TiO2-II (Pbcn) | the RPA on the bulk modulus (on r²SCAN's orbitals) | RPA bulk modulus: 232 GPa [observed: bulk modulus 258 GPa (powder)]